Simulation summary

formula	symmetry	case	expt.	theory	mean atomic volume [Å³ per atom]
BaLaFeSbO6	Cm	-	-	PBEsol	13.2
melilite-type Sr<sub>2</sub>MnGe<sub>2</sub>OS<sub>6</sub>	-	ferromagnetic (100) planes stacked antiferromagnetically	Sr2MnGe2OS6 (P-421m): volume = 23.42 Å³/atom (293 K, diffraction)	r2SCAN+rVV10	23.2
La<sub>4</sub>Pt<sub>2</sub>Pd<sub>2</sub>As<sub>3</sub>P	C2, No. 5	(001) plane strained biaxially by +1%	-	MACE-MPA-0 (machine-learned potential)	22.7
BaB2O4	R3c	+1% uniaxial strain along [0001]	unstrained BaB2O4 (R3c): volume = 13.75 Å³/atom (98 K, diffraction)	r2SCAN	13.9